Simulation summary

mBEEF gives LuAlWO6 (P312) an effective mass of electrons of 1.25 m0.
HSE06 hybrid DFT predicts that ScAlGe (P-62m) (remark: doubtful: it includes the strain energy of another functional's geometry) has a ΔEf of -0.57 eV per atom.
HSEsol predicts that MgCd3S4 (P3m1) (+3% uniaxial deformation along [0001]) has a calculated min. direct gap of 2.344 eV, a total energy per atom referenced to zero strain of 4.714 meV per atom and a uniaxial stress (+ tensile, − compressive) of 2.160 GPa.
r2SCAN meta-GGA predicts that Mg2SeTe (P3m1) has a shear modulus (VRH average) of 15.25 GPa, an E_VRH of 40.87 GPa, an elastic stiffness coefficient c11 of 64.61 GPa, an elastic stiffness coefficient c12 of 34.57 GPa and an elastic stiffness coefficient c13 of 29.14 GPa.
GW (G0W0 from HSE06) gives TeO3 (R-3c) (-3% biaxial strain in the (11-20) plane) a calculated Eg of 4.34 eV. Measurements on unstrained TeO3 (VF3-type rhombohedral (phase I, beta-TeO3), R-3c) find a band gap of 3.25 eV (powder).
PET-MAD-S 1.6 (machine-learned potential) gives BeCdHgZnS4 (Pm) an average volume per atom of 20.9 Å³ per atom.
PET-OMat-S (machine-learned potential) gives CaLaRhNi (Amm2) a ΔEf of -0.41 eV per atom.
r2SCAN meta-GGA gives Ag2Al2STe3 (C2) a directional harmonic mean hole mass ⟨1/mh*⟩⁻¹ of 0.356 m0.
GFN1-xTB (tight binding) gives Sn3Ge5 (P-4m2) a lowest optical phonon frequency at Γ (imaginary shown as negative) of 29.01 1/cm.
SevenNet-l3i5 (machine-learned potential) predicts that BaTa2S6 (P-31m) (remark: without LO-TO splitting) has a highest phonon wavenumber at q = 0 (without LO–TO splitting) of 368 1/cm.
r2SCAN meta-GGA gives Ag2HgSnS4 (I-42m) (+1% strain along the [001] axis, no transverse cell relaxation) a calculated Eg of 0.30 eV. In experiments on unstrained Ag2HgSnS4 (orthorhombic), the band gap is 1.38 eV (298 K).
SOGGA gives Ba2Zn4Bi3P (C222) (+1.5% biaxial strain parallel to (001)) an average volume per atom of 25.5 Å³ per atom.
DFT-LDA gives HfGeSi2O8 (Immm) an average volume per atom of 9.3 Å³ per atom.
HSE06 hybrid DFT gives monoclinic dicopper tin trisulfide an average volume per atom of 20.3 Å³ per atom. When Cu2SnS3 (Cc) is measured, the volume is 20.06 Å³/atom (293 K, diffraction).
Stillinger-Weber (force field) predicts that HgZn2SeTe2 (Imm2) (+1% strain along the [010] axis, no transverse cell relaxation) has a total energy per atom referenced to zero strain of 0.721 meV per atom and a uniaxial stress (+ tensile, − compressive) of 0.826 GPa.
r2SCAN meta-GGA gives In4AsSb3 (Pmm2) a first-shell Sb bond distance (max.) of 2.853 angstrom.
GGA-PBEsol gives Zn3STe2 (C222) a bulk modulus of 64 GPa.
AM05 gives ScAsTe (P4/nmm) a DOS within ~0.2 eV of EF of 0.349 states/eV per atom.
r2SCAN+D3(BJ) predicts that CsAgSi2 (P4_2/mmc) has a ΔEf of 0.57 eV per atom.
GGA-PBEsol predicts that Sb2AlAs3 (P-3m1) has an average volume per atom of 22.0 Å³ per atom.
r2SCAN+SOC gives Na2SICl3Br2 (Fmm2) (remark: doubtful: it includes the strain energy of another functional's geometry) a ΔEf of -0.85 eV per atom.
r2SCAN meta-GGA gives SrPd2SiSb (I4mm) a ρ of 7.150 g/cm3, an average nearest-neighbour interatomic distance of 2.681 angstrom, a unit cell dimension a of 4.454 angstrom, a lattice constant c of 10.54 angstrom and a ⟨d⟩ from the Sb site to its 5 NNs of 2.700 angstrom.
r2SCAN meta-GGA predicts that Pt2Si (diplatinum silicide) (Fm-3m) has an average volume per atom of 15.4 Å³ per atom. In the lab, Pt2Si (I4/mmm) shows a volume of 15.49 Å³/atom (diffraction).
TASK gives Li2ZnGeTe4 (I-42m) an effective mass of electrons of 0.30 m0.